First-principles data

monoclinic ZrS3 (P21/m) by PBE+D3(BJ) (remark: without LO-TO splitting) => highest zone-center phonon frequency 515 cm-1; vs measured: highest zone-centre phonon 527 cm⁻¹ (monoclinic ZrS3 type, Raman spectroscopy)
tetragonal KCu4O3 (P4/mmm) by MACE-MPA-0 (machine-learned potential) (remark: without LO-TO splitting) => highest zone-center phonon frequency 353 cm-1
2H-WSe2 (P63/mmc), (0001) plane strained biaxially by +1% by optB88-vdW (remark: without LO-TO splitting) => highest zone-center phonon frequency 292 cm-1; vs measured: unstrained WSe2 (P63/mmc): highest zone-centre phonon 310 cm⁻¹ (resonant Raman scattering)
LaH2F (P6/mmm), +1% uniaxial strain along [11-20] by PBEsol (remark: without LO-TO splitting) => highest zone-center phonon frequency 1118 cm-1
hexagonal W4AlC3 (P63/mmc) by PET-OMAD-S (machine-learned potential) (remark: without LO-TO splitting) => highest zone-center phonon frequency 701 cm-1
C15 CaPd2 (Fd-3m) by PET-OMat-S (machine-learned potential) (remark: without LO-TO splitting) => highest zone-center phonon frequency 238 cm-1
tetragonal VIr, (001) plane strained biaxially by +1.5% by r²SCAN (remark: without LO-TO splitting) => highest zone-center phonon frequency 231 cm-1
monoclinic K2WO4 (C2/m), (001) plane strained biaxially by +0.8% by PBEsol (remark: without LO-TO splitting) => highest zone-center phonon frequency 923 cm-1; vs measured: unstrained K2WO4 (C2/m): highest zone-centre phonon 927 cm⁻¹ (powder, Raman spectroscopy)
trigonal InGa3Te4 (P3m1), keeping the InGa3Se4 lattice by PBE+D3(BJ) (remark: without LO-TO splitting) => highest zone-center phonon frequency 320 cm-1
tetragonal Al3NAs2 (I-4m2) by PBE+D3(BJ) (remark: without LO-TO splitting) => highest zone-center phonon frequency 489 cm-1
monoclinic Mg3SeTe2 (C2/m) by PET-MAD-S 1.6 (machine-learned potential) (remark: without LO-TO splitting) => highest zone-center phonon frequency 301 cm-1
trigonal InGaSb2 (P3m1), -3% uniaxial deformation along [11-20] by PBE (remark: without LO-TO splitting) => highest zone-center phonon frequency 202 cm-1
monoclinic SnSiGe (Cm), (100) plane strained biaxially by +1.6% by GFN1-xTB (tight binding) (remark: without LO-TO splitting) => highest zone-center phonon frequency 369 cm-1
tetragonal ScCdInC2 (P-4m2) by PBE (remark: without LO-TO splitting) => highest zone-center phonon frequency 440 cm-1
cristobalite-type BPO4 (I-4) by PBEsol (remark: without LO-TO splitting) => highest zone-center phonon frequency 1099 cm-1
trigonal In3GaN3As (P3m1), (11-20) plane strained biaxially by +2% by GFN1-xTB (tight binding) (remark: without LO-TO splitting) => highest zone-center phonon frequency 438 cm-1
trigonal NiCuAl3 (P-3m1) by SevenNet-l3i5 (machine-learned potential) (remark: without LO-TO splitting) => highest zone-center phonon frequency 378 cm-1
c-BP by GFN1-xTB (tight binding) (remark: without LO-TO splitting) => highest zone-center phonon frequency 783 cm-1; vs measured: highest zone-centre phonon 794 cm⁻¹ (zinc blende, 300 K, Raman scattering)
orthorhombic TiTaC2 (Pmmn), +0.8% uniaxial deformation along [100] by PBEsol (remark: without LO-TO splitting) => highest zone-center phonon frequency 667 cm-1
KLaHf2O6 (I-42m), +3% uniaxial strain along [001], other dimensions held by PBEsol (remark: without LO-TO splitting) => highest zone-center phonon frequency 761 cm-1
rhombohedral Nb3V3GaGe (R3) by PET-OMAD-S (machine-learned potential) (remark: without LO-TO splitting) => highest zone-center phonon frequency 233 cm-1
trigonal CuAlTe2 (P3m1) by PET-MAD-S 1.6+D3(BJ) (machine-learned potential) (remark: without LO-TO splitting) => highest zone-center phonon frequency 380 cm-1
monoclinic Ca4SbB3O10 (Cm) by MACE-MPA-0 (machine-learned potential) (remark: without LO-TO splitting) => highest zone-center phonon frequency 1307 cm-1
CsCl-type ScAg by r2SCAN+rVV10 (remark: without LO-TO splitting) => highest zone-center phonon frequency 169 cm-1
orthorhombic HfNbN2 (Pmmn) by MACE-MPA-0 (machine-learned potential) (remark: without LO-TO splitting) => highest zone-center phonon frequency 612 cm-1
trigonal InScN2 (P3m1), 3 GPa by PBEsol (remark: without LO-TO splitting) => highest zone-center phonon frequency 570 cm-1
rhombohedral Cu2CdMnCl6 (R3) by MACE-MPA-0 (machine-learned potential) (remark: doubtful: it relaxed to a cell whose proportions differ from the given one's by over 8%; without LO-TO splitting) => highest zone-center phonon frequency 247 cm-1
tetragonal CeRhHg2In3 (P-4m2) by MACE-MPA-0 (machine-learned potential) (remark: without LO-TO splitting) => highest zone-center phonon frequency 167 cm-1
orthorhombic TaVN2 (Pmm2), -3% axial strain along [100] at fixed cross-section by PBE (remark: without LO-TO splitting) => highest zone-center phonon frequency 643 cm-1
La2ScTiO6 (Fm-3m) by MACE-MPA-0 (machine-learned potential) (remark: without LO-TO splitting) => highest zone-center phonon frequency 745 cm-1
Fe3Co2Pt (P-3m1) by MACE-MPA-0 (machine-learned potential) (remark: without LO-TO splitting) => highest zone-center phonon frequency 255 cm-1
In2SeS, two-dimensional (2D) nanosheet, isotropic in-plane strain of +2.4% by PBE (remark: without LO-TO splitting) => highest zone-center phonon frequency 245 cm-1